According to PET-MAD-S 1.6 (machine-learned potential), orthorhombic Ir-Cu compound IrCu3 in Cmmm, orthorhombic (at 4 GPa) has a volume of 12.4 Å³ per atom. At the PET-MAD-S 1.6 (machine-learned potential) level, rhombohedral ordered Cd0.5Hg0.5Se in R3m, rhombohedral shows a volume of 29.3 Å³ per atom. At the DFT-LDA level, 3R-molybdenum diselenide (-3% biaxial strain in the (0001) plane) shows a volume of 18.6 Å³ per atom. According to rSCAN, rhombohedral LaAlH6 (lanthanum aluminum hydride) in R-3m, rhombohedral has a volume of 9.6 Å³ per atom. When TiRu (Pm-3m) is measured, the volume is 14.42 Å³/atom (diffraction). At the SCAN level, B2 TiRu in Pm-3m, cubic shows a volume of 14.4 Å³ per atom. When unstrained YRh2 (Fd-3m) is measured, the volume is 17.29 Å³/atom (diffraction). At the CHGNet 0.3.0 (machine-learned potential) level, cubic Y-Rh compound YRh2 in Fd-3m, cubic (-2.25% biaxial strain in the (001) plane) shows a volume of 17.9 Å³ per atom. At the MACE-MPA-0 (machine-learned potential) level, perovskite yttrium scandate (+4.5% biaxial strain in the (001) plane) shows a volume of 13.2 Å³ per atom. According to MACE-MPA-0 (machine-learned potential), cubic Sr2NbSnO6 (strontium niobium tin oxide) in Fm-3m, cubic has a volume of 13.9 Å³ per atom.